Calculated properties

With PBEsol, we obtain for hafnium zirconium titanium nitride (HfZrTiN$_3$) [Imm2, No. 44] a formation energy of -1.93 eV per atom.
With PBE, we obtain for a (100)-oriented surface of intermetallic In$_6$Al [C2/m, No. 12] (11.7 Å thick layer) a surface energy of 0.31 J/m².
Calculations on the (10-10) surface of wurtzite InSb [P63mc] (11.9 Å film) with PBEsol yield a mean distance to the nearest neighbour of 2.798 Å, a distance between the film's outermost nuclei of 9.943 Å and a shortest distance between two atoms of 2.751 Å.
With LDA, we obtain for a neutral vacancy on the Ge sublattice (V$_{Ge}$) (site 6 of 7) in Ge$_7$S$_2$SeTe$_4$ [Cm, No. 8] (42-site supercell) a theoretical widest gap near the Fermi level of 0.430 eV and a theoretical gap between filled and empty levels of 0.000 eV.
With PBEsol, we obtain for a (010)-oriented surface of intermetallic AgAu$_2$ [Immm, No. 71] (10.2 Å thick layer) a work function of 4.92 eV.
Calculations on LaYI6 [R3] with PBE+D3(BJ) yield a volume of 43.6 Å³ per atom.
With rev-vdW-DF2, we obtain for a Sb dopant on a Ge site (Sb$_{Ge}$) in Bi$_2$GeTe$_4$ [R3m, No. 160] (substitution level 1/4) a theoretical widest gap near the Fermi level of 0.271 eV and a theoretical gap between filled and empty levels of 0.000 eV. In experiments on undoped Bi2GeTe4 (alloy, R-3m), the band gap is 0.18 eV (10 K, photon-energy-dependent ARPES).
With PBE+D3(BJ), we obtain for As substituting for Se (site 1 of 2) in NbSeTe [P-6m2] (1 in 12) a lattice constant a of 3.502 Å, a lattice constant c of 26.26 Å, a mean distance from the doped site to its 3 nearest neighbours of 2.563 Å and a change in volume per atom of -0.085 %.
Calculations on a (110)-oriented surface of zirconium tantalum carbide (ZrTaC$_2$) [P4/mmm, No. 123] (6.9 Å thick layer) with PBEsol (remark: doubtful: it includes the strain energy of another functional's geometry) yield a surface energy of 1.81 J/m².
With PBEsol, we obtain for ordered MgS$_{0.5}$Te$_{0.5}$ [P3m1, No. 156] a lattice constant a of 4.293 Å and a lattice constant c of 13.80 Å.
Calculations on intermetallic Ti$_2$CdPb [I4/mmm, No. 139] with r²SCAN yield a density of states within about 0.4 eV of the Fermi level of 0.794 states/eV per atom.
Calculations on CaO$_6$ScSrV [I$\bar{4}$, No. 82] with PET-MAD-S 1.6+D3(BJ) (machine-learned potential) yield a highest zone-centre vibration of the computed cell of 818.2 cm⁻¹.